Simulation summary

[DFT-r2SCAN] AgGaSe2 (space group Ama2): cell volume per atom = 25.2 Å3/atom [experiment: AgGaSe2 (I-42d): volume 24.42 Å³/atom (diffraction)]
[DFT-HSE06] CoNi6Ga (space group P4/mmm): electronic DOS in a window of about ±0.2 eV centered on the Fermi energy = 0.218 states/eV per atom, degree of spin polarisation around E_F = -10.59 %, maximum atom-resolved spin moment = 2.294 μB
[EAM (force field)] PdCoCu4 (space group Pmmm): B_0 = 131 GPa
[DFT-HSE06] Sc2VAsO8 (space group I-4): theoretical direct gap E_g,dir = 4.209 eV, median photon energy hν for optical transitions = 8.640 eV
[DFT-r2SCAN] Na3Zn (space group Fm-3m): B_0 = 13 GPa
[SevenNet-0 (machine-learned potential)] HfZr3Sb2As2 (space group P3m1) (remark: without LO-TO splitting): highest phonon wavenumber at q = 0 (without LO–TO splitting) = 192 cm^-1
[DFT-r2SCAN] IrNi12Ga3 (space group P4/mmm): electronic DOS in a window of about ±0.4 eV centered on the Fermi energy = 0.808 states/eV per atom, degree of spin polarisation around E_F = -36.98 %, maximum atom-resolved spin moment = 0.741 μB
[DFT-r2SCAN] Ta7Ir (space group Im-3m): density = 17.47 g/cc, mean distance to the closest neighbouring atom = 2.824 Å, lattice parameter a = 6.521 Å, mean distance d_avg of the 8 nearest atoms from the Ir site = 2.824 Å
[PET-OMAD-S (machine-learned potential)] La5Ag4Si (space group P4/mmm): enthalpy of formation = -0.43 eV atom⁻¹
[DD-r2SCANH] ZrTiPd2Si2 (space group R3m), +0.8% biaxial strain in the (11-20) plane: theoretical bandgap = 0.98 eV
[MS-PBEl] MoTa2W5 (space group Pm): electronic DOS in a window of about ±0.2 eV centered on the Fermi energy = 0.369 states/eV per atom
[PBE0] La3YLu2O9 (space group P3m1): theoretical direct gap E_g,dir = 6.295 eV
[DFT-r2SCAN] Y5Ge2O12 (space group C2/m), uniaxially strained by -2.4% along [100]: cell volume per atom = 12.6 Å3/atom
[DFT-HSE06] V4O5 (space group I4/m): magnetic moment = 1.11 μB per atom
[DFT-r2SCAN] HfZr3Mo2Si4 (space group Cm): electronic DOS in a window of about ±0.4 eV centered on the Fermi energy = 0.359 states/eV per atom, energy per atom referenced to the Amm2 atomic arrangement = 0.188 meV per atom
[B1WC] SrCa3Ge4O12 (space group Pm): theoretical direct gap E_g,dir = 3.389 eV